Compound; Symmetry; System; Theory; Remark; Result; expt.
tetragonal AgHg₂BSe₄; I4̄, #82; biaxially strained by +0.8% in the (001) plane; mBJ; -; calculated band gap 0.59 eV; -
rhombohedral In₃AlSbAs₃; R3m, #160; -; r2SCAN; doubtful: the gap is so narrow that the bands may be inverted; hole conductivity effective mass (directional harmonic mean) 0.067 mₑ; -
BaCuSn; P-6m2; -; PBEsol; -; calculated band gap 0.00 eV; -
rhombohedral ScSbNi₂O₆; R3, #146; -; vdW-DF2; not the ground state; max. atomic spin moment m_s 1.583 μB; ordered moment = 1.87 μB (trigonal corundum-related Ni3TeO6 type, for Ni, 1.7 K, neutron powder diffraction)